First-principles data

Compound  Symmetry  System  Functional  Remark  Result  experiment
Bi3Sb5S6Se6  -  sheet  DFT (LDA)  doubtful  EA 4.92 eV  -
orthorhombic MgSiN₂ (100) surface  #33  13.3 Å film  HSE06@PBE  -  theoretical E_g^dir 3.570 eV  MgSiN2 (Pna21): smallest direct gap = 6.35 eV (film, optical transmittance)
rock-salt MgS  Fm-3m  (110) surface, 7.3 Å film  PBE+D3(BJ)  doubtful: it includes the strain energy of another functional's geometry  γ_surf 1.31 J m-2  -
SiGe  #6  -  DFT-r2SCAN  doubtful: it includes the strain energy of another functional's geometry  formation enthalpy 0.02 eV atom⁻¹  -
CrNbO₄  #109  -  DFT-PBEsol  -  maximum local spin moment 2.263 μ_B  -
Al₂PSb  #160  antimony-site silicon (SiSb), 1 in 7  DFT-PBEsol  -  lattice constant a 4.054 Å; unit-cell edge length c 20.31 Å; mean dopant-site bond length (CN = 4) 2.409 Å; relative change in volume per atom -2.170 %  -
HfNb₃O₈  #21  -  SevenNet-0 (machine-learned potential)  -  ω_max(Γ) of the simulation cell 653.0 1/cm  -
TaNbN2  Pmm2  (010) surface, 7.3 Å film  DFT-r2SCAN  -  γ_surf 3.30 J m-2  -
ZrTiCS (112̄0) surface  #160  10.0 Å film  DFT-PBE  -  mean distance to the closest neighbouring atom 2.240 Å; film thickness t from the outermost nuclear positions 8.876 Å; minimum interatomic distance 2.067 Å  -
NbTa₃O₈  #123  niobium-site indium (InNb), 1 in 4  DFT-r2SCAN  -  substitution energy E_sub -0.27 eV  -
MoNbAs₂ (101̄0) surface  #164  14.4 Å film  DFT-PBE  -  γ_surf 1.30 J m-2  -
MgHgZnS₃ (112̄0) surface  #156  4.0 Å film  HSE06@PBE  -  theoretical E_g^dir 3.852 eV  -